Calculated properties

Crystal	Space group	Case	experiment	Theory	Result
Ti$_6$VGa$_5$ (0 0 1)	P2/m	-	-	learned potential, on a structure that it relaxed and DFT didn't	E$_{ads}$(F) from an ML potential on its own relaxed geometry without DFT relaxation -1.91 eV
ZrFeAl	Imma	-	-	r²SCAN	density 5.95 g/cc; energy relative to competing phases 6 meV per atom; cohesive energy of the solid 5.05 eV atom⁻¹; D(E$_F$) 0.55 per eV per atom
PbZrO$_3$	Imm2	ISPIN = 1	PbZrO3 (Pbam): density 8.3 g/cm³	HSE06	calculated smallest direct gap 3.85 eV; density 7.91 g/cc
Rb$_5$NdO$_4$	Pbca	Vac$_\text{O}$	-	the study of a defect (r2SCAN, against HSE06's band edges)	E$_f$(V_O) at E$_F$ = E$_{VBM}$ + E$_g$/2 in the O-poor limit 0.93 eV
Y$_2$CoSi$_2$	C2/m	-	-	r²SCAN	density 5.15 g/cc; energy relative to competing phases 18 meV per atom; cohesive energy of the solid 5.23 eV atom⁻¹; D(E$_F$) 0.52 per eV per atom
Sn2O3	P21/c	(100) surface	-	r2SCAN+rVV10	surface energy 0.21 J m-2
ZnBeGe2N4	I-4	-	-	r²SCAN	shallow-donor binding energy in the hydrogenic effective-mass approximation 40.8 meV; a$_B$* of a hydrogen-like donor 18.0 Å; static dielectric constant for point-charge screening 9.8
HfGe$_2$O$_6$ (1 1 0)	C2/c	-	-	r²SCAN	surface energy 0.91 J m-2
rhombohedral SnTe	-	-	SnTe (Fm-3m): band gap 0.18 eV; SnTe (rock salt): band gap 0.18 eV (300 K, direct)	HSE06	calculated smallest direct gap 0.49 eV; calculated electronic band gap E$_g$ with SOC included 0.36 eV
CuVO$_3$	C2/c	-	-	r2SCAN+U	ΔE$_f$ -1.77 eV atom⁻¹
DyAgSb$_2$	P4/nmm	-	volume 23.78 Å³/atom (diffraction)	r2SCAN+rVV10	atomic volume 23.9 Å3/atom
ScMgAl (11-20)	P6$_3$/mmc	-	-	r²SCAN	surface energy 1.26 J m-2